ordered Ge₀.₂₅Si₀.₇₅ in No. 160
functional: SCAN
calculated E_gap: 0.8 eV

CaZnBiF in No. 129
functional: PET-MAD-S 1.6 (machine-learned potential)
remark: doubtful: the cell is unstable against strain in DFT
bulk modulus: 48 GPa

CsGaSeTe in No. 69
functional: mBJ
CBM effective mass: 0.57 m_0

ordered Si₀.₅Ge₀.₅ in No. 38, -1.2% biaxial strain in the (100) plane
functional: PET-MAD-S 1.6 (machine-learned potential)
remark: without LO-TO splitting
highest-frequency Γ mode without LO–TO splitting: 481 cm⁻¹
measured: Si0.5Ge0.5 (diamond-type random alloy, Fd-3m): highest zone-centre phonon = 490 cm⁻¹ (film, 300 K, Raman scattering)

2H-MoTe₂, -1% biaxial strain in the (0001) plane
functional: rev-vdW-DF2
average volume per atom: 25 Å³ per atom
measured: unstrained MoTe2 (P63/mmc): volume = 24.96 Å³/atom (diffraction)

Rb₂S in No. 194, on the lattice of K2S
functional: GW (G0W0@LDA)
calculated Eg (direct): 4.541 eV

V₂STe₂ in No. 187
functional: PBEsol
average volume per atom: 21 Å³ per atom

MnFeAl₂Sn₂ in No. 115, -1.2% biaxial strain in the (001) plane
functional: MACE-MPA-0 (machine-learned potential)
energy relative to the unstrained structure: 1.914 meV atom⁻¹
half-trace of the in-plane stress tensor (compression negative): -1.492 GPa

HfTa₂NbC₄ in No. 8, -1.5% biaxial strain in the (001) plane
functional: LDA
average volume per atom: 11 Å³ per atom

TaWRu₂ in No. 47
functional: MACE-MPA-0 (machine-learned potential)
average volume per atom: 16 Å³ per atom

ordered In₀.₅Ga₀.₅Sb in No. 123
functional: LAK
remark: doubtful: it includes the strain energy of another functional's geometry
E_form: 0.3 eV per atom

Ge7Si3 in R3m
functional: SCAN
remark: doubtful: it includes the strain energy of another functional's geometry
E_form: 0.0 eV per atom